Computed values

Task: estimate the DFT-PBEsol result for Ni1 Ru1 Si1 (F-43m, cubic).
Answer: elastic constant C11 224.8 GPa, elastic constant C12 206.4 GPa and elastic constant C44 -3.52 GPa

Q: What does DFT-PBEsol give for ordered Sn<sub>0.25</sub>Si<sub>0.5</sub>Ge<sub>0.25</sub>O<sub>2</sub> (C2, monoclinic) (uniaxial [010] strain of +3.6%)?
A: The longest distance from O to its first shell of neighbours is 1.745 Å and the mean transverse strain is -0.479 %.

Task: estimate the PET-MAD-S 1.6 (machine-learned potential) result for Ta2 Zr1 (I4/mmm, tetragonal) (uniaxial [001] strain of +3%).
Answer: lowest optical phonon at the zone centre (negative if imaginary) 125.4 cm⁻¹

Task: estimate the Stillinger-Weber (force field) result for Hg2 Te3 Zn1 (Imm2, orthorhombic) (uniaxial [010] strain of +2%).
Answer: volume 32 Å³/atom

Task: estimate the rVV10 result for ZrS3 (P21/m) (+2% biaxial strain in the (001) plane).
Answer: volume 22 Å³/atom

Q: What does DFT-PBEsol give for rutile-type IrO<sub>2</sub>?
A: The resistivity times mean free path, ρλ (along c) is 15.48 10⁻¹⁶ Ω m².

Q: What does PET-OMat-S (machine-learned potential) give for ordered In<sub>0.5</sub>Ga<sub>0.5</sub>Sb (P3m1, trigonal)?
A: The volume is 33 Å³/atom.

Q: What does DFT-PBEsol give for Co1 Ta1 W2 (F-43m, cubic) (ε<sub>biax</sub> = +3% in the (001) plane, all other strains zero) (remark: not the ground state)?
A: The mean distance to the nearest neighbour is 2.742 Å, the shortest distance from W to its first shell of neighbours is 2.742 Å and the longest distance from W to its first shell of neighbours is 2.742 Å.

Q: What does DFT (LDA) give for Pt7Rh (P4/mmm) (remark: doubtful: it includes the strain energy of another functional's geometry)?
A: The formation energy is 0.0 eV/atom.

Q: What does DFT-PBE give for β-NaFeO2-type MgSiN<sub>2</sub> (uniaxial [100] strain of -2%)?
A: The lattice constant a is 5.203 Å, the lattice constant b is 6.555 Å, the lattice constant c is 5.032 Å, the density is 3.112 g/cm³, the mean distance to the nearest neighbour is 1.832 Å and the shortest distance from N to its first shell of neighbours is 1.745 Å.
When MgSiN2 (Pna21) is measured, a = 5.272, b = 6.473, c = 4.986 Å (300 K, time-of-flight neutron powder diffraction, on the paper's own axes). When unstrained MgSiN2 (Pna21) is measured, the density is 3.14 g/cm³ (ceramic, 300 K).

Q: What does PET-OMAD-S (machine-learned potential) give for C15 Laves phase TaV<sub>2</sub>?
A: The shear modulus (Hill average) is 48.57 GPa, the Young's modulus (Hill average) is 133.6 GPa, the elastic constant C11 is 250.5 GPa, the elastic constant C12 is 142.6 GPa, the elastic constant C44 is 45.27 GPa and the Poisson's ratio (Hill average) is 0.375.
As measured, it has a shear modulus of 47.8 GPa (10 K, resonant ultrasound spectroscopy) and a Poisson's ratio of 0.375 (300 K, resonant ultrasound spectroscopy). As measured, TaV2 (alloy, Im-3m) has a Young's modulus of 143.8 GPa (295 K, resonant ultrasound spectroscopy).

Task: estimate the PBEsol+D3 result for InGa2Al3P6 (Pm) (+1.5% biaxial strain in the (010) plane).
Answer: computed band gap 1.3 eV